{"compound": "NaScIn2Cl6", "space_group": "R3", "method": "HSE", "remark": "doubtful", "effective mass of electrons [m0]": 1.53}
{"compound": "orthorhombic Al3BP3Sb", "space_group": "No. 25", "method": "PET-OMat-S (machine-learned potential)", "Θ_D (elastic) [K]": 444.8}
{"compound": "tetragonal BiSeO", "space_group": "No. 139", "system": "+1% axial strain in the [001] direction", "method": "r²SCAN0", "calculated band gap [eV]": 2.0}
{"compound": "rock-salt TaC", "method": "OFR2", "DOS near E_F (about ±0.2 eV) [states/eV per atom]": 0.316, "average v_F [10⁵ m/s]": 9.466, "intraband plasma frequency ω_p (isotropic average) [eV]": 8.217, "orientation-averaged ρλ product [10⁻¹⁶ Ω m²]": 6.999, "lab value": "plasma energy = 7.9 eV (fit to optical phase data)"}
{"compound": "tetragonal RuCo2NiSi8", "space_group": "No. 123", "method": "GFN1-xTB (tight binding)", "remark": "doubtful: it relaxed to a cell whose proportions differ from the given one's by over 8%; without LO-TO splitting", "highest-frequency Γ mode without LO–TO splitting [1/cm]": 414}
{"compound": "trigonal ZrMoWO8", "space_group": "No. 156", "method": "LDA", "calculated band gap [eV]": 3.0}
{"compound": "hexagonal CuF3", "space_group": "No. 182", "system": "biaxially strained by -2% in the (10-10) plane", "method": "BLYP+D3(BJ)", "remark": "without LO-TO splitting", "highest-frequency Γ mode without LO–TO splitting [1/cm]": 495}
{"compound": "Al2PSb", "space_group": "R3m", "system": "-3% biaxial strain in the (10-10) plane", "method": "GGA-PBEsol", "average volume per atom [Å^3/atom]": 24}
{"compound": "monoclinic La2Ag2O5", "space_group": "No. 12", "method": "GGA-PBEsol", "Θ_D (elastic) [K]": 324.8}
{"compound": "Zn2SnO4", "space_group": "Cmmm", "method": "SevenNet-0 (machine-learned potential)", "average volume per atom [Å^3/atom]": 12}
{"compound": "orthorhombic CrCu3Te2Se2", "space_group": "No. 35", "method": "optB88-vdW", "remark": "doubtful: it includes the strain energy of another functional's geometry", "CrCu3Se4–CrCu3Te4 mixing energy (P-43m endmembers as reference) [meV atom⁻¹]": -0.112}
{"compound": "orthorhombic SnGeO4", "space_group": "No. 47", "system": "+3% axial strain in the [100] direction", "method": "GGA-PBEsol", "lowest q = 0 optical phonon frequency ν_opt (minus sign if imaginary) [1/cm]": 91.57}
{"compound": "monoclinic NaSnH", "space_group": "No. 11", "method": "GGA-PBEsol", "average volume per atom [Å^3/atom]": 21}
{"compound": "monoclinic Cs2TlInBr4", "space_group": "No. 10", "method": "evGW@r²SCAN", "calculated band gap [eV]": 4.9}
{"compound": "tetragonal Si7C", "space_group": "No. 115", "system": "biaxially strained by -1.6% in the (110) plane", "method": "GGA-PBEsol", "calculated band gap [eV]": 0.0}
{"compound": "monoclinic Mg3Nb2O8", "space_group": "No. 12", "method": "LDA", "effective mass of electrons [m0]": 2.15}
{"compound": "orthorhombic SiC", "space_group": "No. 24", "system": "at 5 GPa", "method": "HSE", "average volume per atom [Å^3/atom]": 11, "lab value": "SiC (R3m) at ambient pressure: volume = 10.34 Å³/atom (diffraction)"}
{"compound": "hexagonal Mo4SnGeC2", "space_group": "No. 187", "method": "GGA-PBEsol", "lowest q = 0 optical phonon frequency ν_opt (minus sign if imaginary) [1/cm]": 66.01, "300 K lattice-scattering resistivity in the basal plane [micro-ohm cm]": 31.59, "c-axis electron-phonon resistivity at 300 K [micro-ohm cm]": 73.55, "electron-phonon mass enhancement parameter λ": 0.751, "mean free path of electrons at 300 K [nm]": 2.795}
{"compound": "tetragonal SbAlO2S", "space_group": "No. 99", "method": "LAK", "average volume per atom [Å^3/atom]": 15}
{"compound": "NbGa", "space_group": "Cmcm", "system": "-1% biaxial strain in the (010) plane", "method": "TM", "remark": "doubtful: the average over energy may be far from the value at the Fermi level itself, and can even change the other way", "DOS near E_F (about ±0.2 eV) [states/eV per atom]": 0.264}
{"compound": "cubic In4As3Bi", "space_group": "No. 215", "method": "GGA-PBEsol", "lowest q = 0 optical phonon frequency ν_opt (minus sign if imaginary) [1/cm]": 35.57}
{"compound": "BaMgAg2Si", "space_group": "I-4m2", "method": "r²SCAN", "calculated band gap [eV]": 0.0}
{"compound": "BiNbO4", "space_group": "C2/c", "system": "-1% biaxial strain in the (001) plane", "method": "HSE", "remark": "without LO-TO splitting", "highest-frequency Γ mode without LO–TO splitting [1/cm]": 772, "lab value": "unstrained BiNbO4 (Pnna): highest zone-centre phonon = 894 cm⁻¹ (powder, Raman scattering at room temperature)"}
{"compound": "stannite Cu2HgSnS4", "system": "-1% axial strain in the [110] direction", "method": "r²SCAN", "mean transverse normal strain [%]": 0.335}
{"compound": "Ca2ThTe2S2", "space_group": "Cmmm", "method": "WC", "effective mass of electrons [m0]": 0.33}
{"compound": "MgHg2Cl6", "space_group": "C2/m", "method": "PET-OMat-S+D3(BJ) (machine-learned potential)", "B_0 [GPa]": 21}
{"compound": "triclinic ZnInAlSe3Te", "space_group": "No. 1", "method": "HSE", "calculated E_g (direct) [eV]": 2.144}
{"compound": "orthorhombic Pt2SeS", "space_group": "No. 69", "system": "-1.5% axial strain in the [100] direction", "method": "HSE", "lowest q = 0 optical phonon frequency ν_opt (minus sign if imaginary) [1/cm]": 82.75}
{"compound": "tetragonal PtNi3Si2", "space_group": "No. 99", "method": "r²SCAN", "electron-phonon resistivity at 300 K [micro-ohm cm]": 16}
{"compound": "trigonal InGa5As3Sb3", "space_group": "No. 156", "system": "+2.4% (0001) biaxial strain, out-of-plane dimension fixed", "method": "GGA-PBEsol", "remark": "without LO-TO splitting", "highest-frequency Γ mode without LO–TO splitting [1/cm]": 242}
{"compound": "tetragonal WPt2Cu", "space_group": "No. 123", "system": "biaxially strained by +0.75% in the (100) plane", "method": "rev-vdW-DF2", "DOS near E_F (about ±0.2 eV) [states/eV per atom]": 0.478, "average v_F [10⁵ m/s]": 5.394, "energy relative to the unstrained structure [meV atom⁻¹]": 2.051, "half-trace of the in-plane stress tensor (compression negative) [GPa]": 3.122}
{"compound": "orthorhombic AgAuSn8", "space_group": "No. 21", "system": "biaxially strained by -1% in the (100) plane", "method": "r²SCAN+SOC", "average volume per atom [Å^3/atom]": 25}